* Nb₂Co₂SiGe (No. 115), uniaxially strained by -2.4% along [001]: DFT-PBEsol V/N 15 A^3/atom
* Mg₂SnSiN₄ (No. 121): EV93 average high-frequency dielectric constant 5.027, static refractive index n(0) averaged over directions 2.242
* RbErS₂ (No. 166), +2% strain along the [11̄00] axis, no transverse cell relaxation: DFT-PBEsol calculated band gap 0.2 eV
* AlB2-type tantalum diboride, uniaxially strained by +2.4% along [112̄0]: DFT (r2SCAN) lattice parameter a 3.107 Å, lattice parameter c 3.278 Å, theoretical density 12.12 g/cm^3, average nearest-neighbour interatomic distance 1.992 Å, shortest Ta–neighbor distance in the first coordination shell 2.424 Å, maximum first-shell Ta–neighbour separation r_max 2.446 Å; vs measured: unstrained TaB2 (C32, P6/mmm): a = 3.065, c = 3.283 Å (73 at% B, quenched); unstrained TaB2 (P6/mmm): density = 12.5 g/cm³
* Sr₂ScIn₃O₈ (No. 166): GW (G0W0 from PBEsol) calculated band gap 3.5 eV
* CBr₃F₃Ge (No. 12), pressure: 1 GPa: r2SCAN+D3(BJ) directionally averaged hole effective mass (harmonic mean) 1.734 mₑ
* IrGe (No. 62), pressure: 3 GPa: rSCAN mean density of states in a window of roughly ±0.2 eV centred on E_F 0.501 states/eV per atom
* CuGaSi₂O₆ (No. 146), biaxial ε_∥ = -1%, (0001) plane: DFT-PBEsol E_strain 3.298 meV per atom, avg. in-plane stress (+ = tension) -5.196 GPa
* xenon (No. 229): HSE06+D3 m_e* 0.45 mₑ
* InAlWO₆ (No. 163): mBEEF V/N 11 A^3/atom
* HfZrGe₂O₈ (No. 111): DFT (r2SCAN) strong optical absorption onset E_onset at 10 μm⁻¹ 4.210 eV, reflectivity at 589 nm 16.84 %, extinction coefficient κ (λ = 589 nm) 0.124, n at 193 nm 2.513, extinction coefficient κ (λ = 193 nm) 0.615
* BaPbHgO₂Cl₂ (No. 8): TPSS calculated E_g (direct) 3.140 eV
* V₄Pd₅Pt₃ (No. 5), (001) in-plane biaxial strain of +4.5%, no out-of-plane cell relaxation: DFT (LDA) mean density of states in a window of roughly ±0.4 eV centred on E_F 0.934 states/eV per atom
* AgCuBrI (No. 156): DFT (r2SCAN) lowest optical phonon frequency at Γ (imaginary shown as negative) 25.28 1/cm
* AgInCdSiSe₄ (No. 82): vdW-DF3-opt1 V/N 28 A^3/atom
* ScSn₂TaO₆ (No. 123): DFT (LDA) calculated E_g (direct) 1.579 eV
* Pd₆SbTe₂ (No. 107), pressure: 10 GPa: DFT-PBEsol V/N 17 A^3/atom
* Ba₂Bi₂O₅ (No. 14), pressure: 1.5 GPa: DFT (r2SCAN) V/N 18 A^3/atom
* YZr3N4 (P63/mmc): DFT (r2SCAN) incompressibility 234 GPa
* Hf₂TiIrO₈ (No. 12): MACE-MPA-0 (machine-learned potential) (remark: without LO-TO splitting) ω_max(Γ) 722 1/cm
* Ba₂MgS₂Br₂ (No. 139), biaxial ε_∥ = +2.4%, (001) plane: MS-PBEl E_strain 7.824 meV per atom, avg. in-plane stress (+ = tension) 1.709 GPa
* CrZr₂NbN₄ (No. 119), spins antiparallel between neighbouring (101) planes: OFR2 total magnetic moment per atom 0.0 μ_B/atom
* hexagonal lanthanum sesquioxide: TASK (remark: doubtful) directionally averaged hole effective mass (harmonic mean) 1.921 mₑ
* NbCu₂ (No. 191): BLYP incompressibility 153 GPa
* ScZr2Au3Al3 (Amm2): MVS mean density of states in a window of roughly ±0.2 eV centred on E_F 0.364 states/eV per atom
* M-type gadolinium orthotantalate: TASK calculated band gap 5.0 eV
* ZrSnPtSe6 (P3m1): DFT (LDA) mean density of states in a window of roughly ±0.2 eV centred on E_F 0.132 states/eV per atom
* MgBe₃Ge₄P₈ (No. 5): hybrid DFT (HSE06) calculated E_g (direct) 1.857 eV, directionally averaged hole effective mass (harmonic mean) 0.318 mₑ
* Nb₂MoGe₂Si₄ (No. 5), pressure: 6 GPa: WC mean density of states in a window of roughly ±0.2 eV centred on E_F 0.339 states/eV per atom
* dicopper telluride (No. 63): HSE06+D3(BJ) (remark: doubtful: it relaxed to a cell whose proportions differ from the given one's by over 8%) V/N 18 A^3/atom
* IrCo₃Ni (No. 44), biaxial ε_∥ = +2%, (010) plane: rVV10 calculated band gap 0.0 eV
* thiourea (thiocarbamide) (No. 62): PET-OMAD-S+D3(BJ) (machine-learned potential) (remark: without LO-TO splitting) ω_max(Γ) 3366 1/cm; vs measured: highest zone-centre phonon = 3377 cm⁻¹ (powder, FTIR transmission)